Simulation summary

At the rev-vdW-DF2 level, neutral Mg on the Ru site (MgRu) in BGa2Mg3Ru3 (P-62m) (simulation box of 27 atoms) shows a density of states within about 0.4 eV of the Fermi level of 0.382 states/eV per atom.

According to r²SCAN+SOC, Br on the Cl site (BrCl) (site 3 of 3) in Cl6Pb2Pd (P21/c) (doped with 8.33% bromine) has a calculated widest gap near the Fermi level of 1.667 eV and a calculated gap between filled and empty levels of 1.667 eV.

At the DFT-HSE06 level, the neutral vanadium vacancy (Vac_V) (next to 7 Mo and 7 V) in Mo2V3 (R-3m) (Mo-rich limit, 35-atom supercell) (remark: doubtful: it includes the strain energy of another functional's geometry) shows a formation energy of 3.54 eV.

At the DFT-PBEsol level, neutral Mn on the Au site (MnAu) (site 1 of 4) in AgAu9Mn2 (P4/mmm) (simulation box of 24 atoms) (remark: not the ground state) shows a density of states within about 0.4 eV of the Fermi level of 0.457 states/eV per atom, a spin polarisation near the Fermi level of -38.69 %, a net spin moment of the cell of 21.99 μB and a largest spin moment on one atom of 4.191 μB.

At the DFT-PBEsol level, the (1 0 0) facet of ordered GaAs0.5Sb0.5 (Pmn21) (6.2 Å thick film) shows a surface energy of 0.62 J/m².

At the DFT-PBEsol level, CoNi3 (P4/mmm) shows a volume of 10.4 Å³ per atom.

According to DFT-r2SCAN, Pd3Si4 (C2/m) has a density of states within about 0.4 eV of the Fermi level of 0.311 states/eV per atom.

According to DFT-PBEsol, the (11-20) surface of BaSr2Cu (R-3m) (10.9 Å film) has a work function of 2.57 eV.

At the DFT-HSE06 level, a neutral Pt vacancy (site 3 of 3) in La2Pt4AuSn3 (P-4m2) (30-atom cell) shows a density of states within about 0.4 eV of the Fermi level of 0.510 states/eV per atom.

At the HSE03 level, the (101) surface of CoNbGe2 (P4/nmm) (13.5 Å film) (remark: doubtful: it includes the strain energy of another functional's geometry) shows a surface energy of 1.93 J/m².

At the DFT-PBEsol level, Ag3In (Pmmn) shows a density of states within about 0.2 eV of the Fermi level of 0.306 states/eV per atom.

According to SOGGA, the (1 0 0) facet of NV8 (P42/mnm) (17.2 Å thick film) has a work function of 4.67 eV.

At the r²SCAN+SOC level, Pd2SbSn4 (R-3m) (remark: doubtful: it includes the strain energy of another functional's geometry) shows a formation energy of -0.21 eV per atom.

According to DFT-r2SCAN, Al3GaIn3P7 (Cm) has a lattice constant a of 6.923 Å, a lattice constant b of 3.997 Å and a lattice constant c of 23.04 Å.

According to DFT-PBEsol, the (0 1 0) facet of ordered Cd0.25Hg0.25Zn0.5Te (Cm) (11.1 Å thick film) has a calculated smallest direct gap of 1.275 eV.

According to HSE12s, As on the Ge site (As_Ge) in A15 GeV3 (1/8 substitution) has a density of states within about 0.4 eV of the Fermi level of 0.837 states/eV per atom.

According to DFT-r2SCAN, GeMg2O4 (Cmc21) has a volume of 9.4 Å³ per atom. As measured, GeMg2O4 (Fd-3m) has a volume of 10.01 Å³/atom (diffraction).

According to DFT-PBEsol, the (0 1 0) facet of AuCa2Ga (Amm2) (8.2 Å thick film) has a density of states within about 0.2 eV of the Fermi level of 0.887 states/eV per atom.

At the DFT-r2SCAN level, the (1 0 0) facet of AlGa2Ru3 (Cmmm) (6.3 Å thick film) shows a mean distance to the nearest neighbour of 2.563 Å, a distance between the film's outermost nuclei of 4.314 Å and a shortest distance between two atoms of 2.543 Å.

According to DFT (LDA), a (100) surface slab of C2NiSc (thickness ≈ 8 Å, Cu substituted for the outermost Ni) has a density of states within about 0.2 eV of the Fermi level of 0.596 states/eV per atom and a largest spin moment on one atom of 0.000 μB.

At the HISS level, the (0001) facet of PdPt3 (P63/mmc) (9.3 Å thick film) shows a calculated band gap of 0.00 eV.

According to r²SCAN+D3(BJ), CSnY2 (R-3m) has a formation energy of -0.73 eV per atom.

At the PET-MAD-S 1.6 (machine-learned potential) level, Pt2Rh7 (P-31m) shows a bulk modulus of 244 GPa.

According to rev-vdW-DF2, Hf5Si3 (P-31m) has a density of states within about 0.4 eV of the Fermi level of 0.467 states/eV per atom.